DFT results

DFT-PBEsol predicts that 211 MAX phase Ta$_{2}$AlC has an atomic volume of 14.1 Å^3/atom.
PET-OMat-S (machine-learned potential) gives Ba$_{2}$CuTeSe$_{6}$ (I4/m, no. 87) (P = 0.5 GPa) an atomic volume of 29.0 Å^3/atom.
MACE-MPA-0 (machine-learned potential) predicts that In$_{2}$NSb (P$\bar{4}$m2, no. 115) (remark: doubtful: it relaxed to a cell whose proportions differ from the given one's by over 8%) has an atomic volume of 24.2 Å^3/atom.
DFT-PBE predicts that TiTaNb$_{5}$N$_{7}$ (I4mm, no. 107) (P = 2 GPa) has an atomic volume of 10.6 Å^3/atom.
PET-OMAD-S (machine-learned potential) predicts that zinc-blende GaSb (F$\bar{4}$3m, no. 216) (uniaxially strained by -3% along [111]) has an atomic volume of 28.0 Å^3/atom.
rigid-ion Morse (force field) gives ZrGeSi$_{2}$O$_{8}$ (R3m, no. 160) an atomic volume of 21.5 Å^3/atom.
rev-vdW-DF2 predicts that ordered Sn$_{0.25}$Ge$_{0.75}$Se (Pm, no. 6) has an atomic volume of 24.4 Å^3/atom.
DFT-r2SCAN predicts that Cu (Fm-3m) has an atomic volume of 11.6 Å^3/atom. Measurements on it find a volume of 11.81 Å³/atom (diffraction).